DFT results

DFT-LDA predicts that rhombohedral InBAs2 [No. 160] has an E_f of 0.27 eV/atom.
DFT (PBE) predicts that orthorhombic HfTiO4 [No. 51] has an E_f of -3.18 eV/atom. In experiments on HfTiO4 (orthorhombic alpha-PbO2 type, disordered, Pbcn), the formation enthalpy is -2034 kJ/mol (powder, 298 K, oxide-melt solution calorimetry with tabulated oxide enthalpies).
r2SCAN meta-GGA gives trigonal Pt3S4Se2 [No. 164] (remark: doubtful: it includes the strain energy of another functional's geometry) an E_f of -0.43 eV/atom.
PET-OMat-S (machine-learned potential) gives monoclinic CoPt3SiGe3 [No. 6] an E_f of -0.46 eV/atom.
r2SCAN meta-GGA predicts that hexagonal MoZrN2 [No. 187] has an E_f of -1.07 eV/atom.
DFT-LDA gives Sn2SH2 [C2/m] (remark: doubtful: it includes the strain energy of another functional's geometry) an E_f of -0.08 eV/atom.
SevenNet-l3i5 (machine-learned potential) gives trigonal MnCrSb2 [No. 164] an E_f of 0.00 eV/atom.
PET-OMat-S (machine-learned potential) predicts that trigonal Re2S3Se [No. 164] (remark: doubtful: it includes the strain energy of another functional's geometry) has an E_f of -0.21 eV/atom.
DFT-LDA predicts that trigonal TiSi2C2Sn [No. 156] (remark: doubtful: it includes the strain energy of another functional's geometry) has an E_f of 0.14 eV/atom.
MACE-MPA-0 (machine-learned potential) gives hexagonal Co3W3Ge2Si [No. 174] an E_f of -0.11 eV/atom.
MACE-MPA-0 (machine-learned potential) predicts that tetragonal calcium dioxide [No. 139] has an E_f of -2.06 eV/atom. Experimentally, CaO2 (I4/mmm) has a formation enthalpy of -157.5 kcal/mol.
DFT (PBEsol) predicts that trigonal K2Sb2TiS6 [No. 147] has an E_f of -0.92 eV/atom.
PET-OMat-S (machine-learned potential) predicts that trigonal Mo3TiCN3 [No. 156] has an E_f of -0.56 eV/atom.
rSCAN predicts that Tl3AsO3 [R3m] has an E_f of -0.96 eV/atom.
r2SCAN meta-GGA predicts that monoclinic VTiW2O8 [No. 8] has an E_f of -2.45 eV/atom.
DFT (PBEsol) gives Re2OsB2 [P4/mbm] an E_f of -0.09 eV/atom.
DFT (PBEsol) gives cubic CaSr3F8 [No. 221] (remark: doubtful: it includes the strain energy of another functional's geometry) an E_f of -3.95 eV/atom.
PET-OMat-S (machine-learned potential) predicts that FeCo2Ni [P4/mmm] has an E_f of -0.03 eV/atom.
PBE+D3(BJ) predicts that trigonal iron diselenide [No. 164] (remark: not the ground state) has an E_f of -0.27 eV/atom. Experiment gives FeSe2 (Pnnm) a formation enthalpy of -108.7 kJ/mol (powder, 298.15 K, assessed thermochemical data).
MACE-MPA-0 (machine-learned potential) gives tetragonal Pb2LiRbCl6 [No. 123] an E_f of -1.38 eV/atom.
MACE-MPA-0 (machine-learned potential) gives monoclinic Al6NbTa [No. 5] an E_f of -0.39 eV/atom.
r2SCAN meta-GGA predicts that tetragonal lanthanum aluminum germanide [No. 109] has an E_f of -0.81 eV/atom.
DFT (PBEsol) gives trigonal PbSiGe2 [No. 156] an E_f of 0.26 eV/atom.
DFT (PBE) predicts that Dy3FeGaS7 [P63] has an E_f of -1.76 eV/atom.